HfOs (Pm-3m): theory against experiment

Formation energy. Experiment gives -93.4 kJ/mol, or -0.484 eV/atom (formation enthalpy). Calculations give -0.704 eV/atom with revTPSS, -0.774 eV/atom with r²SCAN, -0.708 eV/atom with MACE-MPA-0 (machine-learned potential), -0.771 eV/atom with r²SCAN+rVV10, -0.818 eV/atom with SCAN, -0.703 eV/atom with GGA-PBEsol, -0.65 eV/atom with PET-OMAD-S (machine-learned potential), -0.72 eV/atom with the RPA on formation and cohesion (on r²SCAN's orbitals) and -0.658 eV/atom with GGA-PBE.

Volume. In the lab it is 16.99 Å³/atom (diffraction). Calculations give 16.61 Å³/atom with SCAN, 16.89 Å³/atom with the RPA on the volume (on r²SCAN's orbitals), 16.68 Å³/atom with GGA-PBEsol, 17.09 Å³/atom with PET-MAD-S 1.6 (machine-learned potential), 17.05 Å³/atom with rSCAN, 17.32 Å³/atom with GGA-PBE, 17.07 Å³/atom with r²SCAN, 17.23 Å³/atom with MACE-MPA-0 (machine-learned potential), 16.88 Å³/atom with vdW-DF-cx, 17.33 Å³/atom with SevenNet-0 (machine-learned potential), 16.7 Å³/atom with revTPSS, 16.61 Å³/atom with AM05, 16.89 Å³/atom with rev-vdW-DF2 and 16.91 Å³/atom with r²SCAN+rVV10.

Lattice constant a. Measurements give 3.239 Å (CsCl type). Calculations give 3.254 Å with GGA-PBE and 3.219 Å with GGA-PBEsol.